Q: What does PBE give for LaTiO2S in P4/mmm (P = 8 GPa)?
A: The length of lattice vector a is 3.944 Å, the c-axis length is 4.668 Å, the crystal density is 5.735 g/cc, the average nearest-neighbour interatomic distance is 2.208 Å, the smallest first-neighbour distance of titanium is 1.972 Å and the maximum distance from Ti to its first-shell neighbors is 1.972 Å.

Task: estimate the PBEsol+D3 result for layered alpha-LiAlO2 (+1.2% equibiaxial strain in (0001)).
Answer: volume 8 Å³ per atom
Experimentally, unstrained LiAlO2 (P41212) has a volume of 10.43 Å³/atom (345 K, diffraction).

Task: estimate the PBEsol result for Au4InAs in F-43m.
Answer: calculated electronic band gap 0.0 eV

Task: estimate the PBEsol result for MgZnO2 in R-3m (-4.5% equibiaxial strain in (0001)).
Answer: ε(0) 13

Q: What does MACE-MPA-0+D3(BJ) (machine-learned potential) give for NaTaSO2 in P4/mmm (-2% equibiaxial strain in (110))?
A: The volume is 15 Å³ per atom.

Task: estimate the PW91 result for Ti12In2TlSn in P-6m2 (uniaxially strained by +1.5% along [0001]).
Answer: density of states within about 0.4 eV of the Fermi energy 1.223 states/eV per atom

Q: What does PBE give for CaMnF4 in I4/mcm (-1.2% biaxial strain in the (001) plane)?
A: The minimum optical phonon frequency ω_min at the Γ point (imaginary modes negative) is -68.53 cm^-1.

Q: What does MACE-MPA-0 (machine-learned potential) give for ScBAs2 in P3m1 (remark: doubtful: it relaxed to a cell whose proportions differ from the given one's by over 8%)?
A: The minimum optical phonon frequency ω_min at the Γ point (imaginary modes negative) is 47.32 cm^-1.